Simulation summary

- tetragonal Cs2PdH4 [No. 139]: HSE06 calculated direct band gap 3.804 eV
- half-Heusler HfIrAs: r²SCAN atomic volume 18.8 Å³/atom
- trigonal MgPb3Sn2Te6 [No. 156]: r²SCAN hole effective mass (harmonic mean over directions) 0.111 m_0
- orthorhombic NiGe [Pnma], -1% biaxial strain in the (001) plane: MACE-MPA-0 (machine-learned potential) atomic volume 13.6 Å³/atom [experiment: unstrained NiGe (Pnma): volume = 13.40 Å³/atom (diffraction)]
- Si5C [P3m1], at 4 GPa: GFN1-xTB (tight binding) DOS near E_F (about ±0.2 eV) 0.059 states/eV per atom
- tetragonal MgLaPd2Al [No. 119]: PBEsol formation energy per atom -0.70 eV/atom
- orthorhombic HfAgNiCu [No. 47]: PET-OMat-S (machine-learned potential) lowest zone-center optical phonon frequency (negative if imaginary) -59.93 cm^-1
- NaCO3 [R-3c]: r²SCAN atomic volume 12.4 Å³/atom
- w-BN [No. 186]: PBEsol atomic volume 5.9 Å³/atom [experiment: BN (F-43m): volume = 5.91 Å³/atom (diffraction)]
- trigonal ZrWSSe3 [No. 156]: rVV10 lowest zone-center optical phonon frequency (negative if imaginary) 19.84 cm^-1
- orthorhombic Co5Si [No. 65]: r²SCAN (remark: doubtful) shear modulus (VRH average) 68.69 GPa, Young's modulus (Voigt–Reuss–Hill average) 183.1 GPa, ν (Hill average) 0.333, longitudinal sound speed in the polycrystalline material 5.784 km/s, polycrystalline transverse sound velocity 2.894 km/s, elastic Debye temperature θ_D 436.0 K
- tetragonal Cd3Mg2SeTe4 [No. 119], P = 4 GPa: PET-OMAD-S (machine-learned potential) atomic volume 29.7 Å³/atom
- NiB [I41/amd]: HSE06 atomic volume 7.8 Å³/atom [experiment: NiB (Cmcm): volume = 8.02 Å³/atom (diffraction)]
- CuAl2-type Ta2Ni, under biaxial strain of +1% in the (100) plane: SevenNet-l3i5 (machine-learned potential) (remark: without LO-TO splitting) highest Γ-point phonon frequency 293 cm^-1
- tetragonal InScB2Sb4 [No. 121]: PBEsol atomic volume 23.6 Å³/atom
- Ag2CaSnS4 [I-42m]: PBEsol lowest zone-center optical phonon frequency (negative if imaginary) 32.13 cm^-1